[DFT (PBE)] MnP-type NiSi (space group Pnma, no. 62), (001) face, 8.4 Å film: nearest-neighbor distance averaged over all atoms = 2.283 Å, film thickness measured between the outermost atomic centers = 7.142 Å, minimum interatomic distance = 2.259 Å
[DFT (PBE)] Zr4C3N (space group R-3m, no. 166): formation energy = -1.17 eV/atom
[DFT (PBEsol)] LaScGe (space group I4/mmm), (100) surface, 6.5 Å film: calculated band gap Eg = 0.00 eV
[PBE+D3] LaLuO3 (space group P3m1, no. 156), (11-20) face, 7.5 Å film: conduction band minimum below the vacuum level = 1.25 eV
[SevenNet-l3i5 (machine-learned potential)] SiC (space group P3m1, no. 156), nitrogen at the carbon position (N_C) (site 4 of 5), 1 in 20: substitution energy = -0.89 eV
[r2SCAN+rVV10] skippenite (Bi2Se2Te): orientationally averaged effective hole mass (harmonic average) = 0.148 m0
[PET-OMAD-S (machine-learned potential)] B2 IrAl (space group Pm-3m, no. 221): formation energy = -0.92 eV/atom; vs expt.: formation enthalpy -185 kJ/mol (give or take 0.018, by direct synthesis calorimetry)
[DFT (PBEsol)] MnCoGe (space group P63/mmc), (11-20) surface, 6.0 Å film: surface energy = 1.98 J/m^2
[GLLB-SC] PbGeSSe (space group Pmn21, no. 31): calculated band gap Eg = 0.83 eV
[DFT (PBE)] TiTa (space group Cmmm, no. 65), (010) face, 18.6 Å film: density of electronic states g(E) within roughly 0.2 eV on either side of the Fermi level = 1.794 states/eV per atom
[DFT (PBEsol)] TaRu2Al (space group P4/mmm): unit-cell parameter a = 3.085 Å, cell length c = 6.037 Å
[HSE06@PBE] Mg2CdZn3O6 (space group P3m1, no. 156), neutral native magnesium interstitial (Mg_i), 36-atom cell (remark: doubtful): calculated largest gap near EF = 1.238 eV
[r2SCAN+rVV10] Ge2Sb2Se5 (space group Cm, no. 8) (remark: doubtful: it includes the strain energy of another functional's geometry): formation energy = -0.19 eV/atom
[PET-MAD-S 1.6+D3(BJ) (machine-learned potential)] In4Te2SeS (space group Pm): compression modulus = 28 GPa
[TPSS] Ca2Si2As2PBr3 (space group Cm) (remark: doubtful: it includes the strain energy of another functional's geometry): formation energy referenced to the Cm phases of Ca2Si2As3Br3 and Ca2Si2P3Br3 = -1.879 meV atom⁻¹
[DFT-LDA] HfTiTaN3 (space group P3m1, no. 156), (11-20) face, 7.7 Å film: work function φ = 3.89 eV
[DFT (PBE)] Ti4PtAl7 (space group Pmmm, no. 47), neutral aluminum vacancy (V_Al) (site 2 of 5), 24-atom cell: average nearest-neighbor outward relaxation at the defect site = -0.007 Å, maximum atomic displacement in the host lattice = 0.071 Å
[rSCAN] PtSeS (space group P3m1, no. 156), antimony at the sulfur position (Sb_S) (site 2 of 3), 16.7% Sb: density of electronic states g(E) within roughly 0.4 eV on either side of the Fermi level = 0.188 states/eV per atom
[DFT (PBEsol)] TiVSi4 (space group Amm2, no. 38), (010) face, 6.9 Å film: nearest-neighbor distance averaged over all atoms = 2.440 Å, film thickness measured between the outermost atomic centers = 5.568 Å, minimum interatomic distance = 2.379 Å
[DFT-LDA] Sb2Te3 (space group Pnma, no. 62), 2D sheet, 2 layers: ionization potential = 4.85 eV
[HSEsol] alpha-Si3N4, bismuth at the silicon position (Bi_Si) (site 2 of 2), 1 in 12 (remark: doubtful): net spin magnetisation per cell = 0.000 Bohr magnetons, maximum local spin moment = 0.000 Bohr magnetons
[DFT (PBE)] CdCuAl4O8 (space group F-43m, no. 216) (remark: doubtful: the average over energy may be far from the value at the Fermi level itself, and can even change the other way): density of electronic states g(E) within roughly 0.4 eV on either side of the Fermi level = 0.243 states/eV per atom, spin polarization around the Fermi energy = -74.44 %
[DFT (PBE)] tetragonal AgGaS2, (110) face, 4.0 Å film: conduction band minimum below the vacuum level = 3.61 eV
[r2SCAN meta-GGA] Mg2TiSiO6 (space group R3, no. 146), neutral magnesium vacancy (V_Mg) (site 2 of 2), 40-atom cell: average nearest-neighbor outward relaxation at the defect site = 0.096 Å, maximum atomic displacement in the host lattice = 0.154 Å
[MACE-MPA-0 (machine-learned potential)] ordered In0.8Ga0.2P0.6As0.4 (space group R3m, no. 160): C44 = 22.44 GPa, νH = 0.314, Vickers hardness (empirical model) = 3.868 GPa, speed of sound (longitudinal, polycrystalline) = 4.444 km/s, S-wave velocity of the polycrystalline material = 2.313 km/s, Debye temperature derived from elastic moduli = 257.6 K
[PBE0@PBE] SiGe (space group P1), neutral Ge-on-Si antisite (site 2 of 6), 36-atom cell: calculated largest gap near EF = 1.615 eV, calculated HOMO-LUMO gap = 1.615 eV; vs expt.: Si0.5Ge0.5 (alloy, amorphous): optical gap 1.45 eV (film, hydrogenated a-Si,Ge:H, about 50 at.% Ge, glow discharge, Tauc plot)
[DFT (PBE)] GaAl2H9 (space group P-3m1, no. 164): cell volume per atom = 10.4 Å³/atom
[DFT (PBE)] AgCu5I6 (space group Pm), Te substituting for I (site 1 of 6), 16.7% Te: calculated largest gap near EF = 0.900 eV, calculated HOMO-LUMO gap = 0.000 eV
[DFT (PBEsol)] ZnGaAlO4 (space group Imma), Li substituting for Zn, 1 in 4 (remark: doubtful): net spin magnetisation per cell = 0.985 Bohr magnetons
[r2SCAN meta-GGA] PdNiGaAs (space group Pmn21), (100) surface, 5.2 Å film: work function φ = 4.59 eV
[r2SCAN meta-GGA] ordered Si0.75Ge0.25O2 (space group C2, no. 5), neutral silicon vacancy (V_Si) (site 1 of 2), 24-atom cell (remark: doubtful): maximum atomic displacement in the host lattice = 0.927 Å
[SevenNet-0 (machine-learned potential)] ordered K0.5Na0.5Bi4O6I (space group Immm, no. 71): cell volume per atom = 26.1 Å³/atom